Computed values

DFT (r2SCAN) predicts that NaCu2GeO4 (I-42m) has a largest atomic moment of 0.37 μB, a magnetisation of 0.13 T, a size of the spin polarisation at Fermi level of 100 % and a lead of parallel spins over the best other order of 12 meV per magnetic atom. r²SCAN+rVV10 gives CsBiFe2O5 (P4/mmm) a largest atomic moment of 3.57 μB, a magnetisation of 0.00 T and a lead of parallel spins over the best other order of -362.4 meV per magnetic atom. r²SCAN+rVV10 predicts that NiCr2S2Cl4 (P-1) (remark: the magnetic order is undecided) has a largest atomic moment of 2.72 μB, a magnetisation of 0.26 T and a lead of parallel spins over the best other order of -42.5 meV per magnetic atom. DFT-PBE predicts that Mn2GaC MAX phase (P6_3/mmc) has a largest atomic moment of 1.74 μB, a magnetisation of 0.95 T, a size of the spin polarisation at Fermi level of 14 % and a lead of parallel spins over the best other order of 0.0 meV per magnetic atom. As measured, Mn2GaC (P63/mmc) has an ordered moment of 1.51 μB (film, 150 nm, for Mn, 300 K, neutron diffraction). DFT (r2SCAN) gives the ruthenium rhenium oxide RuReO4 (Pc) a largest atomic moment of 0.29 μB, a magnetisation of 0.00 T, a size of the spin polarisation at Fermi level of 0.0 % and a lead of parallel spins over the best other order of -16 meV per magnetic atom. DFT (r2SCAN) gives intermetallic LuTiFeCo (F-43m) a largest atomic moment of 1.51 μB, a magnetisation of 0.00 T and a size of the spin polarisation at Fermi level of 0.0 %. DFT (r2SCAN) predicts that the lithium copper fluoride Li2CuF5 (C2/c) has a largest atomic moment of 1.19 μB, a magnetisation of 0.00 T and a lead of parallel spins over the best other order of -45 meV per magnetic atom. r²SCAN+U predicts that the lithium cobalt oxide Li2CoO3 (C2/c) has a largest atomic moment of 0.95 μB, a magnetisation of 0.00 T and a lead of parallel spins over the best other order of -6 meV per magnetic atom.